At the PBEsol level, Ag$_2$Mg$_2$CO (space group R3m) ((0001) in-plane biaxial strain of -0.8%) shows a lattice parameter along the a axis of 3.186 Å, a length of lattice vector c of 30.14 Å, a mass density of 5.497 g/cm³, a mean nearest-neighbour distance of 2.215 Å, a distance from magnesium to the closest atom in its first coordination shell of 1.902 Å and a largest Mg–ligand distance in the first coordination shell of 2.252 Å.

According to PBE, ordered Ta$_{0.5}$Nb$_{0.5}$N (space group Pmm2) has a lattice parameter along the a axis of 2.891 Å, a b of 2.957 Å, a length of lattice vector c of 5.119 Å, a mass density of 11.45 g/cm³ and a mean nearest-neighbour distance of 2.228 Å.

At the r²SCAN+rVV10 level, Pb3SeO6 (space group Cmcm) shows a lattice parameter along the a axis of 10.51 Å, a b of 12.06 Å, a length of lattice vector c of 5.885 Å, a mass density of 7.090 g/cm³, a mean nearest-neighbour distance of 1.961 Å and a distance from selenium to the closest atom in its first coordination shell of 1.636 Å.

Measurements on unstrained HgI2 (red, P42/nmc) find a = 4.356, c = 12.34 Å. Measurements on unstrained HgI2 (α (red, tetragonal), P42/nmc) find a density of 6.3 g/cm³. According to PBE+D3(BJ), coccinite (mercury diiodide) ((001) in-plane biaxial strain of -2.4%) has a lattice parameter along the a axis of 4.305 Å, a length of lattice vector c of 12.76 Å, a mass density of 6.384 g/cm³, a mean nearest-neighbour distance of 2.827 Å, a distance from iodine to the closest atom in its first coordination shell of 2.827 Å and a largest I–ligand distance in the first coordination shell of 2.827 Å.

At the PBEsol level, CoPtNi (space group P3m1) shows a lattice parameter along the a axis of 2.618 Å, a length of lattice vector c of 6.212 Å, a mass density of 14.08 g/cm³ and a mean nearest-neighbour distance of 2.482 Å.

When ZrNbP (Pnma) is measured, a = 6.89, b = 3.573, c = 8.358 Å (Guinier X-ray powder diffraction, on the paper's own axes). At the PBEsol level, ZrNbP (space group Pnma) ((001) in-plane biaxial strain of -2.4%) shows a lattice parameter along the a axis of 6.665 Å, a b of 3.455 Å, a length of lattice vector c of 8.368 Å, a mass density of 7.413 g/cm³, a mean nearest-neighbour distance of 2.552 Å and a distance from niobium to the closest atom in its first coordination shell of 2.511 Å.

According to PBE, Ti$_3$Ta$_3$Al$_2$C$_4$ (space group P3m1) has a lattice parameter along the a axis of 3.097 Å, a length of lattice vector c of 18.77 Å, a mass density of 8.396 g/cm³ and a mean nearest-neighbour distance of 2.267 Å.

At the PBEsol level, HfNbO4 (space group P-4m2) (at 15 GPa) shows a lattice parameter along the a axis of 3.483 Å, a length of lattice vector c of 4.893 Å, a mass density of 9.382 g/cm³, a mean nearest-neighbour distance of 2.050 Å, a distance from hafnium to the closest atom in its first coordination shell of 2.059 Å and a largest Hf–ligand distance in the first coordination shell of 2.225 Å.

At the PBE+D3(BJ) level, AuScI$_4$ (space group C2/m) (under an applied pressure of 3 GPa) shows a lattice parameter along the a axis of 13.02 Å, a b of 4.041 Å, a length of lattice vector c of 7.084 Å, a mass density of 6.761 g/cm³, a mean nearest-neighbour distance of 2.865 Å and a mean Sc-site bond distance (CN = 6) of 2.859 Å.

In experiments on Be15Ta6Ni8 (Fm-3m), a = 10.68 Å (G phase, Mg6Cu16Si7 type). According to PBE, Be$_{15}$Ta$_6$Ni$_8$ (space group Fm$\bar{3}$m) has a lattice parameter along the a axis of 10.68 Å.

At the PBE level, NaLi2CuTiSe4 (space group P-42m) shows a lattice parameter along the a axis of 6.294 Å, a length of lattice vector c of 5.745 Å, a mass density of 3.387 g/cm³ and a mean nearest-neighbour distance of 2.514 Å.

At the PBEsol level, TlInSeTe (space group Ima2) ((010) in-plane biaxial strain of -2%) shows a lattice parameter along the a axis of 6.797 Å, a b of 8.367 Å, a length of lattice vector c of 8.040 Å, a mass density of 7.638 g/cm³, a mean nearest-neighbour distance of 2.860 Å and a distance from thallium to the closest atom in its first coordination shell of 3.398 Å.